* SbBN2 [#115]: r²SCAN density of states within about 0.2 eV of the Fermi energy 0.518 states/eV per atom, average Fermi velocity 4.299 10⁵ m/s
* Ti2RhPtGe2 [#187]: OFR2 theoretical electronic band gap 0.00 eV
* MgHfAu2 [#225]: LAK density of states within about 0.2 eV of the Fermi energy 0.470 states/eV per atom, average Fermi velocity 7.129 10⁵ m/s
* CsKPdI2Cl2 [P2/m]: HISS theoretical electronic band gap 2.59 eV
* LiGaSeS [I212121], +0.75% biaxial strain in the (001) plane: HSEsol (remark: without LO-TO splitting) ω_max(Γ) 366 cm⁻¹
* Mn2SnO4 [#65]: r²SCAN (remark: without LO-TO splitting) ω_max(Γ) 567 cm⁻¹
* ScIn3Ga2N6 [#156]: GGA-PBEsol hole effective mass (harmonic mean over directions) 0.353 m_e, Hill-averaged shear modulus G_H 59.71 GPa, Young's modulus (Voigt–Reuss–Hill average) 158.1 GPa, elastic stiffness coefficient c11 235.8 GPa, elastic stiffness coefficient c12 108.9 GPa
* BaAs2 [#15]: GGA-PBEsol volume 27.5 Å³/atom; vs observed: BaAs2 (Pc): volume 28.99 Å³/atom (diffraction)
* Hf3Ge3N8 [#166], biaxially strained by -1.5% in the (11-20) plane: WC theoretical smallest direct gap 1.524 eV
* Al8Si [I4/mmm]: GGA-PBEsol K_0 83 GPa
* Sr2FeO2F2 [#139]: TM net magnetic moment μ 0.51 Bohr magnetons per atom
* Ta5W [#65]: r2SCAN+SOC volume 17.6 Å³/atom